Computed values

We ran r²SCAN on GaPO4 (space group I-4) (+3.6% uniaxial strain along [110]) and found that its c-axis lattice parameter is 7.318 angstrom, its ρ is 2.978 g cm⁻³, its mean NN distance is 1.580 angstrom, its shortest P–X distance (X in the first shell) is 1.530 angstrom, its longest P bond length in the first coordination shell is 1.532 angstrom and its ⟨ε_⊥⟩ is -0.591 %. Experimentally, unstrained GaPO4 (α-quartz homeotype, P3121) has a density of 3.57 g/cm³ (single crystal, 298 K).
We ran PBE+D3(BJ) on WS2 (space group P63/mmc) (+2.4% uniaxial strain along [11-20]) and found that its c-axis lattice parameter is 12.09 angstrom, its ρ is 7.769 g cm⁻³, its mean NN distance is 2.401 angstrom, its shortest W–X distance (X in the first shell) is 2.401 angstrom, its longest W bond length in the first coordination shell is 2.420 angstrom and its ⟨ε_⊥⟩ is -0.419 %. In experiments on unstrained WS2 (P63/mmc), the density is 7.6 g/cm³. In experiments on unstrained WS2 (hexagonal 2H, P63/mmc), a = 3.153, c = 12.343 Å (powder, 300 K, X-ray PDF refinement).
We ran GGA-PBEsol on Na2ZnSnO4 (space group C2221) (remark: doubtful) and found that its c-axis lattice parameter is 7.454 angstrom.
We ran GGA-PBE on Ti2TaNi2Al11 (space group P4mm) (+1% biaxial strain in the (100) plane) and found that its c-axis lattice parameter is 16.03 angstrom, its ρ is 4.695 g cm⁻³, its mean NN distance is 2.706 angstrom, its shortest Ni–X distance (X in the first shell) is 2.572 angstrom, its longest Ni bond length in the first coordination shell is 2.929 angstrom and its strain along the (100) plane normal is -0.735 %.
We ran GGA-PBEsol on SnTiPb2O6 (space group I4mm) (-2% uniaxial strain along [100]) and found that its c-axis lattice parameter is 8.153 angstrom, its ρ is 8.758 g cm⁻³, its mean NN distance is 2.070 angstrom, its shortest Ti–X distance (X in the first shell) is 1.876 angstrom, its longest Ti bond length in the first coordination shell is 2.088 angstrom and its ⟨ε_⊥⟩ is 0.627 %.
We ran r²SCAN on HgLi2I4 (space group I-4) (remark: doubtful) and found that its c-axis lattice parameter is 12.85 angstrom.
When Na3V6N11 (space group P4bm) (+3.6% biaxial strain in the (100) plane) is calculated with r²SCAN, the c-axis lattice parameter is 5.280 angstrom, the ρ is 3.036 g cm⁻³, the mean NN distance is 1.903 angstrom, the shortest N–X distance (X in the first shell) is 1.754 angstrom, the longest N bond length in the first coordination shell is 1.888 angstrom and the strain along the (100) plane normal is -3.039 %.
We ran DFT-LDA on Sn2Cd2SSe3 (space group R3m) (+2% biaxial strain in the (10-10) plane) and found that its c-axis lattice parameter is 39.72 angstrom, its ρ is 6.448 g cm⁻³, its mean NN distance is 2.788 angstrom, its shortest Cd–X distance (X in the first shell) is 2.684 angstrom, its longest Cd bond length in the first coordination shell is 2.855 angstrom and its strain along the (10-10) plane normal is -2.159 %.
We ran GGA-PBEsol on Ga2Ca (space group I41/amd) (remark: doubtful) and found that its c-axis lattice parameter is 14.93 angstrom.
We ran GGA-PBEsol on CoBiS3 (space group P4mm) (-1% uniaxial strain along [001]) (remark: doubtful) and found that its c-axis lattice parameter is 5.819 angstrom.
We ran GGA-PBEsol on AlCuCoTi (space group P4mm) (+1% uniaxial strain along [100]) and found that its c-axis lattice parameter is 6.399 angstrom, its ρ is 6.453 g cm⁻³, its mean NN distance is 2.497 angstrom, its shortest Cu–X distance (X in the first shell) is 2.530 angstrom, its longest Cu bond length in the first coordination shell is 3.030 angstrom and its ⟨ε_⊥⟩ is -0.339 %.
When Sc2InHf2N5 (space group R-3m) (+1% uniaxial strain along [11-20]) is calculated with GGA-PBE, the c-axis lattice parameter is 43.36 angstrom, the ρ is 7.944 g cm⁻³, the mean NN distance is 2.267 angstrom, the shortest Sc–X distance (X in the first shell) is 2.264 angstrom, the longest Sc bond length in the first coordination shell is 2.287 angstrom and the ⟨ε_⊥⟩ is -0.196 %.
We ran r²SCAN on PbS2 (space group I4/mcm) (+1% biaxial strain in the (100) plane) and found that its c-axis lattice parameter is 7.628 angstrom, its ρ is 6.258 g cm⁻³, its mean NN distance is 2.410 angstrom, its shortest S–X distance (X in the first shell) is 2.072 angstrom, its longest S bond length in the first coordination shell is 2.072 angstrom and its strain along the (100) plane normal is -1.185 %.
When Al2Ni9Ge (space group P4/mmm) (+0.75% biaxial strain in the (100) plane) is calculated with GGA-PBEsol, the c-axis lattice parameter is 10.65 angstrom, the ρ is 8.254 g cm⁻³, the mean NN distance is 2.484 angstrom, the shortest Ni–X distance (X in the first shell) is 2.482 angstrom, the longest Ni bond length in the first coordination shell is 2.517 angstrom and the strain along the (100) plane normal is -0.920 %.
We ran GGA-PBE on Mg3Hg2ZnTe6 (space group P3m1) (remark: doubtful) and found that its c-axis lattice parameter is 22.57 angstrom.
We ran GGA-PBE on PbAg2GeSe4 (space group I-4) (-1% uniaxial strain along [110]) and found that its c-axis lattice parameter is 12.68 angstrom, its ρ is 5.688 g cm⁻³, its mean NN distance is 2.555 angstrom, its shortest Ag–X distance (X in the first shell) is 2.672 angstrom, its longest Ag bond length in the first coordination shell is 2.730 angstrom and its ⟨ε_⊥⟩ is 0.363 %.
When tetragonal ZnF2 (-0.8% uniaxial strain along [100]) is calculated with GGA-PBEsol, the c-axis lattice parameter is 3.143 angstrom, the ρ is 4.915 g cm⁻³, the mean NN distance is 2.025 angstrom, the shortest F–X distance (X in the first shell) is 2.025 angstrom, the longest F bond length in the first coordination shell is 2.045 angstrom and the ⟨ε_⊥⟩ is 0.332 %. Experiment gives unstrained ZnF2 (rutile, P42/mnm) a density of 4.95 g/cm³ (296 K, X-ray density). Experiment gives unstrained ZnF2 (tetragonal, P42/mnm) a = 4.703, c = 3.133 Å.
We ran GGA-PBEsol on SnCs2GeI6 (space group P4/m) (-3% uniaxial strain along [100]) and found that its c-axis lattice parameter is 6.130 angstrom, its ρ is 4.771 g cm⁻³, its mean NN distance is 3.154 angstrom, its shortest Ge–X distance (X in the first shell) is 2.914 angstrom, its longest Ge bond length in the first coordination shell is 3.065 angstrom and its ⟨ε_⊥⟩ is 0.989 %.
When MgCaO2 (space group R-3m) (-2% biaxial strain in the (11-20) plane) is calculated with GGA-PBEsol, the c-axis lattice parameter is 15.31 angstrom, the ρ is 3.597 g cm⁻³, the mean NN distance is 2.167 angstrom, the shortest O–X distance (X in the first shell) is 2.124 angstrom, the longest O bond length in the first coordination shell is 2.312 angstrom and the strain along the (11-20) plane normal is 1.323 %.
We ran GGA-PBE on CuRuLa2Sb4 (space group P-4m2) (-1% biaxial strain in the (100) plane) and found that its c-axis lattice parameter is 10.14 angstrom, its ρ is 7.646 g cm⁻³, its mean NN distance is 2.943 angstrom, its shortest Sb–X distance (X in the first shell) is 2.641 angstrom, its longest Sb bond length in the first coordination shell is 3.408 angstrom and its strain along the (100) plane normal is 1.009 %.
When hausmannite (Mn3O4) (+2% biaxial strain in the (100) plane) is calculated with GGA-PBEsol (remark: not the ground state), the c-axis lattice parameter is 9.547 angstrom, the ρ is 4.775 g cm⁻³, the mean NN distance is 1.946 angstrom, the shortest O–X distance (X in the first shell) is 1.927 angstrom, the longest O bond length in the first coordination shell is 2.032 angstrom and the strain along the (100) plane normal is -1.292 %. When unstrained Mn3O4 (I41/amd) is measured, the density is 4.83 g/cm³. When unstrained Mn3O4 (tetragonal spinel, I41/amd) is measured, c = 9.45 Å.
We ran DFT-LDA on PbTiO3 (space group P4mm) (+2.4% biaxial strain in the (100) plane) and found that its c-axis lattice parameter is 4.126 angstrom, its ρ is 8.106 g cm⁻³, its mean NN distance is 1.993 angstrom, its shortest Pb–X distance (X in the first shell) is 2.482 angstrom, its longest Pb bond length in the first coordination shell is 2.782 angstrom and its strain along the (100) plane normal is -1.635 %. In the lab, unstrained PbTiO3 (macedonite, tetragonal perovskite, P4mm) shows a density of 7.82 g/cm³. In the lab, unstrained PbTiO3 (tetragonal perovskite, P4mm) shows a = 3.902, c = 4.143 Å.
When ordered In0.25Ga0.75Te (space group P3m1) is calculated with rVV10 (remark: doubtful: the cell may not be fully relaxed), the c-axis lattice parameter is 16.92 angstrom and the shortest In–X distance (X in the first shell) is 2.660 angstrom.
When HgPb2H6 (space group I4/mmm) is calculated with GGA-PBEsol (remark: doubtful), the c-axis lattice parameter is 12.21 angstrom.